{"formula": "C12H14CoN4O6", "sg": "P-1", "xc": "r2SCAN+rVV10", "mean atomic volume [Å3/atom]": 9.1, "observed": "volume = 9.93 Å³/atom (273 K, diffraction)"}
{"formula": "Na3FeSn3S8", "sg": "R-3m", "xc": "r2SCAN", "mean atomic volume [Å3/atom]": 21.9}
{"formula": "Sr2YUO6", "sg": "P21/c", "xc": "r2SCAN+U", "mean atomic volume [Å3/atom]": 15.4}
{"formula": "Pb2AuBr6", "sg": "P21/c", "xc": "r2SCAN+rVV10", "mean atomic volume [Å3/atom]": 29.9}
{"formula": "Ca2NiPtZn", "sg": "Imm2", "xc": "r2SCAN", "mean atomic volume [Å3/atom]": 19.9}
{"formula": "ordered Cd0.75Zn0.25O", "sg": "Cmmm", "xc": "r2SCAN", "mean atomic volume [Å3/atom]": 12.2}
{"formula": "CaNi2Ga9", "sg": "P6/mmm", "xc": "r2SCAN", "mean atomic volume [Å3/atom]": 17.1}
{"formula": "CdPaBr6", "sg": "C2/m", "xc": "r2SCAN+rVV10", "mean atomic volume [Å3/atom]": 32.8}
{"formula": "La3BiNSe", "sg": "P21/m", "xc": "r2SCAN+rVV10", "mean atomic volume [Å3/atom]": 31.0}
{"formula": "C11H18O4", "sg": "P21", "xc": "r2SCAN+rVV10", "mean atomic volume [Å3/atom]": 8.1}
{"formula": "La3Fe2C6", "sg": "P21/m", "xc": "r2SCAN", "mean atomic volume [Å3/atom]": 15.0}
{"formula": "C17H14O5S", "sg": "P-1", "xc": "r2SCAN+rVV10", "mean atomic volume [Å3/atom]": 10.0}
{"formula": "TiFeCoNi", "sg": "Pmmm", "xc": "r2SCAN", "mean atomic volume [Å3/atom]": 11.9}
{"formula": "Sc2TiGa9", "sg": "P4/mmm", "xc": "r2SCAN", "mean atomic volume [Å3/atom]": 16.4}
{"formula": "PdTeCl2", "sg": "P-1", "xc": "r2SCAN+rVV10", "mean atomic volume [Å3/atom]": 24.2}
{"formula": "Rb2TlPaTe4", "sg": "P2/m", "xc": "r2SCAN+rVV10", "mean atomic volume [Å3/atom]": 39.6}
{"formula": "Na2Al2SiS6", "sg": "Cc", "xc": "r2SCAN", "mean atomic volume [Å3/atom]": 23.0}
{"formula": "Ru", "sg": "P63/mmc", "xc": "r2SCAN", "mean atomic volume [Å3/atom]": 13.5}
{"formula": "La5InSn3", "sg": "P63/mcm", "xc": "r2SCAN", "mean atomic volume [Å3/atom]": 32.2}
{"formula": "K2NaUSe4", "sg": "P2/m", "xc": "r2SCAN+rVV10", "mean atomic volume [Å3/atom]": 29.0}
{"formula": "AgPS3", "sg": "P42/mnm", "xc": "r2SCAN+rVV10", "mean atomic volume [Å3/atom]": 23.3, "observed": "AgPS3 (C2/m): volume = 21.13 Å³/atom (diffraction)"}
{"formula": "Na2MgMnF6", "sg": "P21/c", "xc": "r2SCAN+U", "mean atomic volume [Å3/atom]": 11.9}
{"formula": "NbP3O9", "sg": "Cc", "xc": "r2SCAN", "mean atomic volume [Å3/atom]": 13.6}
{"formula": "Eu2GeB2O8", "sg": "Pbcn", "xc": "r2SCAN", "mean atomic volume [Å3/atom]": 10.9, "observed": "volume = 10.80 Å³/atom (293 K, diffraction)"}